Formula  Space group  Case  observed  Method  Result
Li2PdO2  Immm  +1% biaxial strain in the (100) plane  unstrained Li2PdO2 (Immm): volume = 10.41 Å³/atom (diffraction)  PBE  atomic volume 10.8 Å³ per atom
LuTaO4  No. 119  on the lattice of ScTaO4  -  LDA  avg. NN distance rNN 1.961 Å; average of the 6 shortest interatomic distances from the Lu site 2.114 Å